First-principles data

* KAg3HfS4 (potassium silver hafnium sulfide) (P-43m): r²SCAN+rVV10 distance between the nearest hafnium and sulfur atoms 2.39 Å, distance between the nearest silver and sulfur atoms 2.61 Å, distance between the nearest potassium and sulfur atoms 2.99 Å
* Cs3Bi(AsO4)2 (P-3m1): r²SCAN electron density-of-states effective mass 0.63 m0, N_c at 300 K 1.3e+19 per cm³, energy separation to the next conduction band 1.62 eV, effective mass of holes 1.8 m0, hole DOS effective mass 2.6 m0, effective valence band density of states (300 K) 1.1e+20 per cm³
* Co2ZrGe4O12 (P4/nbm): r²SCAN+U basal-plane hole effective mass 2.8 m0, hole effective mass along c 3.2 m0
* Fe3OF5 (Pmn21): r²SCAN+U C11 201 GPa, C12 104 GPa, C13 100 GPa, C22 151 GPa, C23 111 GPa, C33 145 GPa
* barentsite (Na7Al(CO3)2(HCO3)2F4): r²SCAN shifted to the HSE06 gap refractive index in the long-wavelength limit 1.48, ε_∞ 2.20, index of refraction at 589 nm 1.49, Δn(λ → ∞) 0.158, birefringence at 589 nm 0.165, Abbe no. 74 [lab value: refractive index = 1.53 (barentsite, at 589 nm, greatest principal value)]
* PdAuO2 (palladium gold oxide) (C2/m): r²SCAN DOS at the Fermi level 0.098 per eV per atom
* C14H18BrNO4S (P21): r²SCAN+rVV10 shifted to the HSE06 gap n (E ∥ b, λ = 589 nm) 1.63, refractive index at 589 nm approximately along c* 1.74, index of refraction at 589 nm along a principal axis tilted 3° from a 1.78
* C14H8S2 (P21/c): HSE computed direct gap E_g^dir 3.37 eV, computed E_gap with SO coupling 3.37 eV [lab value: optical gap = 3.25 eV (powder, absorption edge in diffuse reflectance)]
* Y5Os4Ge10 (yttrium osmium germanide) (P4/mbm): r²SCAN Ge 4p orbital occupancy per atom 2.8, Ge 4p-band center vs. E_F (occupied states) -3.27 eV
* NpCo2B6 (neptunium cobalt boride) (Immm): r²SCAN electric field gradient V_zz at Co -1.99 ×10²¹ V/m², EFG asymmetry (Co) 0.13, absolute value of the nuclear quadrupole coupling constant of cobalt 20.3 MHz, highest Co NQR frequency 4.33 MHz
* intermetallic NiIr2 (P-3m1): r²SCAN N(E_F) including spin-orbit coupling 1.09 per eV per atom, atomisation energy per atom including spin-orbit effects 5.76 eV atom⁻¹
* C17H16N2O5 (Cc): r²SCAN + spin-orbit coupling spin-splitting energy ΔE (VB) 0.00 meV, conduction band spin-splitting energy 0.00 meV
* CsLiMoO4 (cesium lithium molybdenum oxide) (F-43m): r²SCAN average Cs Bader charge 0.91 e, average Li Bader charge 0.90 e, average Mo Bader charge 2.70 e, average O Bader charge -1.13 e
* GdTbO2Se (P3m1): r²SCAN basal-plane hole effective mass 0.60 m0, hole effective mass along c 4.2 m0
* intermetallic Sc3Ni2In (P4/mmm): r²SCAN average atomic basin volume of scandium from Bader analysis 11.6 Å^3, average atomic basin volume of nickel from Bader analysis 21.5 Å^3, average atomic basin volume of indium from Bader analysis 29.2 Å^3
* CdSeO4 (Pmn21): r²SCAN C44 37.2 GPa, C55 20.7 GPa, C66 19.7 GPa